{"formula": "Rh6BaB4", "sg": "P6/mmm, #191", "xc": "r²SCAN", "atomic volume [A^3/atom]": 14.4}
{"formula": "ordered Cs0.5Li1.5HgS2", "sg": "I-4m2, #119", "xc": "r2SCAN+rVV10", "atomic volume [A^3/atom]": 22.5}
{"formula": "MoSi2O9As", "sg": "Ccc2, #37", "xc": "HSE06", "atomic volume [A^3/atom]": 13.8}
{"formula": "Ga2Ba3N4", "sg": "Pnna, #52", "xc": "HSE06", "atomic volume [A^3/atom]": 18.1, "experimental value": "volume 18.23 Å³/atom (diffraction)"}
{"formula": "MoSr3O6", "sg": "P-31c, #163", "xc": "r²SCAN", "atomic volume [A^3/atom]": 16.3}
{"formula": "iron(III) niobate", "sg": "I41md, #109", "xc": "r²SCAN", "atomic volume [A^3/atom]": 11.1, "experimental value": "FeNbO4 (P2/c): volume 10.82 Å³/atom (diffraction)"}
{"formula": "LiBa2NCl2", "sg": "R3m", "xc": "r²SCAN", "atomic volume [A^3/atom]": 26.0}
{"formula": "KAgO", "sg": "Cmcm", "xc": "r²SCAN", "atomic volume [A^3/atom]": 20.8, "experimental value": "KAgO (I-4m2): volume 22.20 Å³/atom (diffraction)"}
{"formula": "HfK4S4", "sg": "P-43m, #215", "xc": "HSEsol", "atomic volume [A^3/atom]": 31.8}
{"formula": "ZrS2Cl2", "sg": "C2/m, #12", "xc": "PBE", "atomic volume [A^3/atom]": 28.5}
{"formula": "Re4EuB4", "sg": "P42212, #94", "xc": "PBE", "atomic volume [A^3/atom]": 13.1}
{"formula": "Li2AgAs", "sg": "P63/mmc", "xc": "r²SCAN", "atomic volume [A^3/atom]": 17.0}
{"formula": "antiperovskite Sr3GeO", "sg": "Pnma, #62", "xc": "r2SCAN+rVV10", "atomic volume [A^3/atom]": 25.4, "experimental value": "volume 25.73 Å³/atom (diffraction)"}
{"formula": "BePb2O3", "sg": "P321, #150", "xc": "PBE", "atomic volume [A^3/atom]": 23.8}
{"formula": "ScTl3F6", "sg": "C2/m, #12", "case": "no spin", "xc": "r²SCAN", "atomic volume [A^3/atom]": 18.1}
{"formula": "lacunar spinel GeV4S8", "xc": "r²SCAN", "atomic volume [A^3/atom]": 18.1}